Zr3TiO (zirconium titanium oxide) (space group Pm-3m, no. 221) by N12 -> density of states within about 0.2 eV of the Fermi energy 0.840 states/eV per atom
Pu-Sn compound Pu3Sn (space group P4mm, no. 99), +0.5% biaxial strain in the (100) plane by PBEsol -> c-axis lattice parameter 4.596 Å, ρ_calc 14.96 g/cm3, average distance from each atom to its closest neighbor 3.172 Å, min. Pu–1NN distance 3.155 Å, longest Pu bond length in the first coordination shell 3.298 Å, out-of-plane strain normal to (100) -0.485 %
CeCoGeH (space group P4/nmm), -2.4% biaxial strain in the (110) plane by r²SCAN -> lattice parameter along the a axis 3.951 Å, c-axis lattice parameter 7.247 Å, ρ_calc 8.011 g/cm3, average distance from each atom to its closest neighbor 2.344 Å, min. Co–1NN distance 2.340 Å, longest Co bond length in the first coordination shell 2.340 Å; vs measured: unstrained CeCoGeH (P4/nmm): a = 4.04, c = 7.735 Å
As1 B2 In2 P1 Sb2 (space group Amm2, no. 38) by r²SCAN -> ρ_calc 5.553 g/cm3, average distance from each atom to its closest neighbor 2.231 Å, lattice parameter along the a axis 4.000 Å, b-axis lattice constant 6.582 Å, c-axis lattice parameter 13.65 Å, mean bond length between the B site and its 4 nearest neighbours 2.188 Å
SrRuNi3O8 (strontium ruthenium nickel oxide) (space group R-3m, no. 166) by SevenNet-0 (machine-learned potential) -> minimum optical phonon frequency ω_min at the Γ point (imaginary modes negative) -153.8 1/cm
S3 Se1 Zr2 (space group Cm, no. 8) by r2SCAN+D3(BJ) -> atomic volume 19.1 Å3/atom
P (space group R-3m), at 2 GPa by rVV10 -> atomic volume 22.7 Å3/atom; vs measured: P (Cmce) at ambient pressure: volume = 19.03 Å³/atom (293 K, diffraction)
Hg4 Mg1 S3 Se2 (space group R3m, no. 160) by HSE12 -> calculated direct gap Eg,dir 0.535 eV, hole effective mass (harmonic mean over directions) 0.179 m_e
Cl1 Na1 O2 (space group Cmcm, no. 63) by r²SCAN -> calculated direct gap Eg,dir 3.365 eV
S1 Se9 Zr5 (space group P3m1, no. 156) by HSE06+D3 -> calculated direct gap Eg,dir 1.684 eV
Al4 As1 B1 N4 (space group R3m, no. 160) by r²SCAN -> density of states within about 0.2 eV of the Fermi energy 0.101 states/eV per atom
Li4MnTe4 (lithium manganese telluride) (space group I-42m, no. 121) by PBEsol -> atomic volume 26.5 Å3/atom
As1 Ge1 Mg1 Sb1 (space group C2, no. 5), C2 order with 67% unlike pairs by r²SCAN -> lattice parameter along the a axis 8.745 Å, b-axis lattice constant 11.65 Å, c-axis lattice parameter 6.252 Å, ρ_calc 4.377 g/cm3, average distance from each atom to its closest neighbor 2.555 Å
Ag1 Ba1 Bi1 Pd1 Sb1 (space group Pma2, no. 28), at 1.5 GPa by PBEsol -> density of states within about 0.4 eV of the Fermi energy 0.383 states/eV per atom
strontium diiodide (space group P6_3/mmc, no. 194) by DSH -> calculated direct gap Eg,dir 3.707 eV
Cl1 Cu1 La1 O7 V2 (space group P4/mmm, no. 123) by PBEsol -> density of states within about 0.4 eV of the Fermi energy 0.295 states/eV per atom, spin polarization P close to the Fermi level -0.43 %, largest single-site spin moment (m_max) 0.236 Bohr magnetons
AgCr4MnSe8 (silver chromium manganese selenide) (space group F-43m, no. 216), -2.4% biaxial strain in the (001) plane by PBEsol -> density of states within about 0.4 eV of the Fermi energy 0.272 states/eV per atom, spin polarization P close to the Fermi level 84.60 %, largest single-site spin moment (m_max) 3.971 Bohr magnetons, strain energy per atom 6.456 meV atom⁻¹, mean in-plane normal stress in the tension-positive convention -1.998 GPa
V-Rh compound VRh (space group Pmma, no. 51) by r²SCAN -> ρ_calc 9.537 g/cm3, average distance from each atom to its closest neighbor 2.615 Å, lattice parameter along the a axis 12.96 Å, b-axis lattice constant 2.718 Å, c-axis lattice parameter 4.563 Å, mean bond length between the V site and its 12 nearest neighbours 2.667 Å
Al4 As3 Sb1 (space group P-4m2, no. 115) by HSE06 -> calculated bandgap 1.68 eV
Pd-Pt-Ag-Zn compound PdPtAgZn (space group I4/mmm, no. 139) by AM05 -> E_form -0.31 eV/atom
alpha-tin(II) selenide (space group Pnma, no. 62) by rev-vdW-DF2 -> bulk elastic modulus 30 GPa; vs measured: bulk modulus = 31 GPa (isothermal)
C26H8F4N4S2 (space group P21/c), at 0.5 GPa by LDA (remark: doubtful: the gap is so narrow that the bands may be inverted) -> me* 2.11 m_e
Ca-Ni-Sn compound CaNiSn (space group P4/nmm, no. 129), -2% uniaxial strain along [001] by PBEsol+DMFT -> long-time d-shell moment in the paramagnet (maximum over sites) 0.082 Bohr magnetons, largest equal-time local magnetic moment of any d shell 0.943 Bohr magnetons, quasiparticle mass enhancement 1.207
Mg-In compound Mg2In3 (space group R-3m, no. 166), -3% biaxial strain in the (11-20) plane by optB88-vdW -> density of states within about 0.2 eV of the Fermi energy 0.353 states/eV per atom
Pd8 Se1 Te1 (space group C2, no. 5) by LDA -> calculated bandgap 0.00 eV
Br4 I2 Sn3 (space group P-3m1, no. 164), -2% biaxial strain in the (0001) plane by rev-vdW-DF2 -> calculated bandgap 1.81 eV
Cd1 S7 Se1 Zn7 (space group P3m1, no. 156) by PBEsol+D3(BJ) -> atomic volume 19.6 Å3/atom
LaInS2 (lanthanum indium sulfide) (space group R-3m, no. 166), +3% biaxial strain in the (0001) plane by HSE06 -> calculated bandgap 2.21 eV
VMn2GaO6 (vanadium manganese gallium oxide) (space group R3, no. 146), -1.6% biaxial strain in the (0001) plane by r²SCAN -> density of states within about 0.2 eV of the Fermi energy 0.229 states/eV per atom, spin polarization P close to the Fermi level 100 %, largest single-site spin moment (m_max) 4.113 Bohr magnetons, strain energy per atom 6.420 meV atom⁻¹, mean in-plane normal stress in the tension-positive convention -6.195 GPa
Sb2B3N5 (space group I-4m2) by revTPSS -> density of states within about 0.2 eV of the Fermi energy 0.136 states/eV per atom
ZnS (space group P3m1), at 2 GPa by r2SCAN0 -> calculated direct gap Eg,dir 4.424 eV; vs measured: ZnS (F-43m) at ambient pressure: band gap = 3.7 eV (295 K, optical transmission)
Pt-Sn compound Pt3Sn (space group Fm-3m, no. 225) by PET-OMat-S (machine-learned potential) -> atomic volume 16.9 Å3/atom; vs measured: Pt3Sn (Pm-3m): volume = 16.00 Å³/atom (diffraction)